Calculated properties

HSE06 run on MgCu2Al [C2/m] finished: volume per atom = 14.2 Å^3/atom
r2SCAN+SOC run on HfPt2Cu [I4/mmm] finished: volume per atom = 15.4 Å^3/atom
vdW-DF-cx run on chalcopyrite CuInS2 [I-42d], -1.5% biaxial strain in the (001) plane finished: volume per atom = 21.2 Å^3/atom [experiment: unstrained CuInS2 (I-42d): volume 21.22 Å³/atom (diffraction)]
r2SCAN run on Nb2CrZn [P4/mmm] finished: volume per atom = 15.4 Å^3/atom
SevenNet-l3i5+D3(BJ) (machine-learned potential) run on Ge2SSe3 [Cm], biaxial ε∥ = -1.2%, (001) plane (remark: doubtful: it relaxed to a cell whose proportions differ from the given one's by over 8%) finished: volume per atom = 26.2 Å^3/atom
r2SCAN run on VWSi2C4 [P3m1] finished: volume per atom = 11.1 Å^3/atom
PET-MAD-S 1.6 (machine-learned potential) run on TiAu2 [P4/nmm] finished: volume per atom = 17.2 Å^3/atom [experiment: TiAu2 (I4/mmm): volume 16.74 Å³/atom (diffraction)]
PBEsol run on LaLu3S4F4 [Imm2] finished: volume per atom = 16.5 Å^3/atom
MS-PBEl run on TiSi5C6 [P3m1] finished: volume per atom = 10.9 Å^3/atom
r2SCAN run on MgCdHg3S5 [R3m] finished: volume per atom = 25.2 Å^3/atom
HSE06 run on Rb2Au2SeTe [Amm2] finished: volume per atom = 37.5 Å^3/atom
vdW-DF-cx run on RbLi2SbBr6 [R-3] finished: volume per atom = 32.3 Å^3/atom
r2SCAN+SOC run on ZnAgCu [I4mm] finished: volume per atom = 14.1 Å^3/atom
PBEsol run on Co4Al3Sn [P4/mmm] finished: volume per atom = 12.1 Å^3/atom
HSE06 run on SrCuBiS3 [Cmcm] finished: volume per atom = 22.7 Å^3/atom
HSE06 run on Sn4Se2STe [Cmmm] finished: volume per atom = 27.4 Å^3/atom
HSE06 run on tetragonal silver gallium sulfide finished: volume per atom = 21.8 Å^3/atom [experiment: volume 21.15 Å³/atom (diffraction)]
vdW-DF2 run on Ca2HfZrAs4 [P2/m] finished: volume per atom = 24.5 Å^3/atom
HSE06 run on TiTaRu2 [Cmcm] finished: volume per atom = 14.9 Å^3/atom
optPBE-vdW run on RuCoNiAl3 [P3m1] finished: volume per atom = 12.5 Å^3/atom
CHGNet 0.3.0 (machine-learned potential) run on Cd2ZnTe3 [P3m1] finished: volume per atom = 33.9 Å^3/atom
r2SCAN run on TaNb3Ru4 [Imm2] finished: volume per atom = 15.8 Å^3/atom
HSE06+D3 run on orthorhombic hydrogen chloride, P = 1 GPa finished: volume per atom = 17.9 Å^3/atom [experiment: HCl (Cmc21) at ambient pressure: volume 19.77 Å³/atom (diffraction)]
GFN1-xTB (tight binding) run on B2NP [P-4m2] finished: volume per atom = 8.8 Å^3/atom